Calculated properties

Within DFT-PBEsol, Nb3MoRu2 (space group P4/mmm) (+2% biaxial strain in the (001) plane) is found to have an average volume per atom of 16.1 Å³/atom.

Within DFT-PBEsol, KIrSe2 (space group R-3m) is found to have an average volume per atom of 22.3 Å³/atom.

LiTaRhTl (space group F-43m) was studied in BLYP, where its average volume per atom equals 17.1 Å³/atom.

Within PET-MAD-S 1.6 (machine-learned potential), SrTiH4 (space group R-3m) (at 4 GPa) is found to have an average volume per atom of 10.1 Å³/atom.

C14H8S6 (space group P21/c) (at 3 GPa) was studied in HSE06+D3(BJ) (remark: doubtful: the cell isn't fully relaxed), where its average volume per atom equals 11.0 Å³/atom. In the lab, C14H8S6 (P21/c) at ambient pressure shows a volume of 13.42 Å³/atom (298 K, diffraction).

Sr2AuAl (space group R3m) was studied in DFT (LDA), where its average volume per atom equals 32.9 Å³/atom.

Within SevenNet-0 (machine-learned potential), TiFe2Cd (space group P4/mmm) (remark: doubtful: it relaxed to a cell whose proportions differ from the given one's by over 8%) is found to have an average volume per atom of 14.6 Å³/atom.

Within rSCAN, AuSi4 (space group Ccce) is found to have an average volume per atom of 16.2 Å³/atom.